Crystal  Space group  Case  expt.  Method  Remark  Result
Be3O4Zn  Amm2  -  -  GGA-PBE  without LO-TO splitting  highest optical phonon frequency at Γ 885 cm^-1
GaO3Sc  R3m  -  -  MACE-MPA-0 (machine-learned potential)  without LO-TO splitting  highest optical phonon frequency at Γ 660 cm^-1
Fe2Pd  P-3m1  -  -  r²SCAN  doubtful: it includes the strain energy of another functional's geometry  heat of formation 0.0 eV per atom
FePtSb  P-62m  -  -  LDA  -  magnetic moment per atom 0.8 Bohr magnetons per atom
AgCoCu  Imm2  at a pressure of 1.5 GPa  -  LDA  doubtful: the average over energy may be far from the value at the Fermi level itself, and can even change the other way  density of states N(E) averaged over approximately E_F ± 0.2 eV 1.381 states/eV per atom
GaAlN2  Pmn21  -  -  GGA-PBEsol  -  frequency of the lowest Γ-point optical mode (negative values denote imaginary frequencies) 156.5 cm^-1
ordered Cd0.2Hg0.8S  R3m  -  -  PET-OMAD-S (machine-learned potential)  without LO-TO splitting  highest optical phonon frequency at Γ 284 cm^-1
2H-SiC  P63mc  +1% biaxial strain in the (0001) plane  unstrained SiC (3C (zinc blende), F-43m): highest zone-centre phonon 797.5 cm⁻¹ (292 K, FTIR reflectance)  GGA-PBEsol  without LO-TO splitting  highest optical phonon frequency at Γ 817 cm^-1
BaO6PbTi2  Pmm2  (010) plane strained biaxially by +1.6%  -  GGA-PBE  doubtful: it relaxed to a cell whose proportions differ from the given one's by over 8%  direction-averaged hole mass m_h (harmonic mean) 1.458 m₀; strain energy 2.043 meV/atom; ⟨σ_∥⟩ (tension positive) 1.634 GPa
Cu6Ir3Pt  P-6m2  (0001) plane strained biaxially by -1.2%  -  GGA-PBEsol  -  density of states N(E) averaged over approximately E_F ± 0.2 eV 0.917 states/eV per atom; ⟨σ_∥⟩ (tension positive) -6.079 GPa
Si4TiV  Amm2  (010) plane strained biaxially by +1.2%  -  vdW-DF-cx  doubtful: the k-mesh, or the interpolation on it, may be too coarse  density of states N(E) averaged over approximately E_F ± 0.2 eV 0.498 states/eV per atom
Br6IrTi  C2/c  -  -  PET-OMat-S+D3(BJ) (machine-learned potential)  -  highest zone-center phonon frequency of the computed cell 289.6 cm^-1; ΔE relative to the C2 configuration -17.51 meV/atom
CoMnNi2  Pmmm  uniaxial strain ε = -0.75% along [010]  -  MEAM (force field)  -  cell volume per atom 11 A^3/atom
inverse perovskite Ba3OPb  -  -  -  HSEsol  -  calculated bandgap energy 0.0 eV
S4SiZr  R-3m  -  -  GGA-PBE  -  density of states N(E) averaged over approximately E_F ± 0.2 eV 0.479 states/eV per atom
Bi2CaSn  P4/mmm  -  -  r²SCAN  -  calculated bandgap energy 0.0 eV
O3ScY  R-3  lattice fixed to that of ScInO3  -  LDA  -  arithmetic mean of the Voigt and Reuss shear moduli 70.89 GPa; aggregate Young's modulus Y (VRH) 191.5 GPa; elastic constant C11 349.1 GPa; elastic constant C12 210.7 GPa; elastic constant C13 152.5 GPa
LaLuO3  Pnma  uniaxial strain ε = +1.5% along [010]  -  SevenNet-l3i5 (machine-learned potential)  -  strain energy 1.504 meV/atom; uniaxial stress (+ tensile, − compressive) 2.147 GPa
L12 LaSn3  Pm-3m  -  -  AM05  -  density of states N(E) averaged over approximately E_F ± 0.2 eV 0.580 states/eV per atom
AlF7Na2Ni  Imma  under +3.6% shear between [100] and [001]  unstrained AlF7Na2Ni (Imma): saturation moment per atom 0.0136 μB (spontaneous moment, extrapolated to 0 K, magnetisation)  GGA-PBEsol  -  magnetic moment per atom 0.2 Bohr magnetons per atom
Si2VZr  Pmc2_1  -  -  PET-MAD-S 1.6 (machine-learned potential)  without LO-TO splitting  highest optical phonon frequency at Γ 468 cm^-1
GeSiN2O  Cm  -  -  GGA-PBE  -  cell volume per atom 13 A^3/atom
Ca2CuFe2P4  Ibam  -  -  GGA-PBE  -  heat of formation -0.7 eV per atom
TiNb3C2N2  P3m1  +1% biaxial strain in the (0001) plane, other dimensions held  -  r²SCAN  -  average distance from each atom to its closest neighbor 2.223 Å; minimum first-shell distance around N 2.225 Å; longest N bond length in the first coordination shell 2.308 Å